DFT results

* D022 NbAl3 (I4/mmm), +2.25% biaxial strain in the (001) plane: PBEsol (remark: without LO-TO splitting) ω_max(Γ) 328 cm⁻¹
* Pb1 Sb2 Te4, two-dimensional crystal: HSE06 calculated band gap 1.13 eV
* ReO3-type WO₃: PBE cell length a 3.823 Å, D_calc 6.892 g/cm^3, mean nearest-neighbor separation 1.911 Å, shortest center-to-vertex distance in the O coordination polyhedron 1.911 Å, maximum first-shell O–neighbour separation r_max 1.911 Å [experiment: a = 3.772 Å (powder); WO3 (α): density = 7.29 g/cm³ (theoretical (X-ray) density)]
* CaF2-type NiSi₂: LDA B0 161 GPa
* ordered In₀.₇₅Ga₀.₂₅Se (P3m1), uniaxially strained by +1% along [112̄0]: SevenNet-l3i5+D3(BJ) (machine-learned potential) E_strain 0.401 meV atom⁻¹, uniaxial tensile stress (negative in compression) 0.446 GPa
* C6 Si5 Zr1 (P3m1): GFN1-xTB (tight binding) calculated min. direct gap 0.929 eV
* Ge6 Si1 Sn5 (P3m1), -2% biaxial strain parallel to (112̄0): PBEsol mean in-plane stress σ∥ (positive = tensile) -2.303 GPa
* Co2 Fe1 S4 (Fd3̄m): MACE-MPA-0 (machine-learned potential) E_form -0.43 eV/atom